First-principles data

tetragonal RuWTa4 (#123) was studied in MACE-MPA-0 (machine-learned potential), where its atomic volume equals 17.0 A^3/atom.
Within rVV10, rhombohedral SnS2 (#166) is found to have an atomic volume of 23.6 A^3/atom.
Within HSE06, monoclinic Hg3SeTe2 (#5) is found to have an atomic volume of 32.4 A^3/atom.
tetragonal SnSi2 (#119) (ε_biax = +1% in the (001) plane) was studied in PET-OMat-S (machine-learned potential), where its atomic volume equals 25.4 A^3/atom.
Within HSEsol, tetragonal Cu2AuPSe4 (#121) is found to have an atomic volume of 21.0 A^3/atom.
rhombohedral ZnMgLi2H6 (#146) (under 12 GPa) was studied in r2SCAN, where its atomic volume equals 7.3 A^3/atom.
rhombohedral Al2Co3Mo3 (#155) (under 4 GPa) was studied in HSE06, where its atomic volume equals 12.8 A^3/atom.
Within r2SCAN, orthorhombic Zn2Cd2MgS5 (#44) is found to have an atomic volume of 22.4 A^3/atom.
Within SevenNet-l3i5 (machine-learned potential), tetragonal GaAgPd2 (#123) is found to have an atomic volume of 15.9 A^3/atom.
Within PBEsol, monoclinic ZnCaBa2C4O12 (#6) is found to have an atomic volume of 12.5 A^3/atom.
Within rev-vdW-DF2, orthorhombic Al2CoTi (#65) is found to have an atomic volume of 13.7 A^3/atom.
Within HSE06, tetragonal Na2KCsTe2 (#99) is found to have an atomic volume of 38.3 A^3/atom.
Within r2SCAN, rhombohedral CdB2SiO6 (#148) is found to have an atomic volume of 9.1 A^3/atom.
Within AM05, Cd3ZnSe4 (R3m) is found to have an atomic volume of 27.1 A^3/atom.
monoclinic TiNbGeSi3 (#5) was studied in PET-OMat-S (machine-learned potential), where its atomic volume equals 15.0 A^3/atom.
Within rVV10, hexagonal CdSnSeTe (#186) is found to have an atomic volume of 34.5 A^3/atom.
cubic AuFe4Hf (#216) was studied in PBEsol, where its atomic volume equals 13.1 A^3/atom.
InAlGaAs2Sb (Cm) was studied in LDA, where its atomic volume equals 26.0 A^3/atom.
chalcopyrite BeCN2 (I-42d) was studied in LDA, where its atomic volume equals 6.0 A^3/atom.
Within MS0, Ir2TiGa (Fm-3m) is found to have an atomic volume of 14.2 A^3/atom.
Within PET-OMAD-S (machine-learned potential), orthorhombic Ge2SiN4 (#74) (ε_biax = -0.75% in the (001) plane) is found to have an atomic volume of 9.3 A^3/atom.
Experiment gives HgTe (F-43m) a volume of 34.01 Å³/atom (diffraction). cubic HgTe (#216) was studied in Stillinger-Weber (force field), where its atomic volume equals 33.7 A^3/atom.
Within TPSS, NbRuSi (P4/nmm) is found to have an atomic volume of 15.2 A^3/atom.
rhombohedral PbPdF6 (#148) was studied in HSE12s (remark: doubtful: it relaxed to a cell whose proportions differ from the given one's by over 8%), where its atomic volume equals 18.8 A^3/atom.
BaSrAuP (F-43m) was studied in MACE-MPA-0 (machine-learned potential), where its atomic volume equals 29.3 A^3/atom.
Within vdW-DF3-opt2, orthorhombic Ga4PAsSb2 (#25) (uniaxial [010] strain of -1.5%) is found to have an atomic volume of 25.2 A^3/atom.
Within HSE12s, orthorhombic Zn3La (#59) is found to have an atomic volume of 21.7 A^3/atom.
KRbCdZn2Se4 (Cm) was studied in PBEsol, where its atomic volume equals 25.9 A^3/atom.
Within r2SCAN, trigonal ZnCdBe2Te4 (#156) is found to have an atomic volume of 27.1 A^3/atom.
Within r2SCAN, tetragonal TiSiC2 (#115) (uniaxial [100] strain of +1.6%) is found to have an atomic volume of 11.9 A^3/atom.
tetragonal ZnLaGe3 (#119) was studied in r2SCAN, where its atomic volume equals 21.2 A^3/atom.
Within r2SCAN+rVV10, orthorhombic Sn2GeSiO8 (#65) is found to have an atomic volume of 10.2 A^3/atom.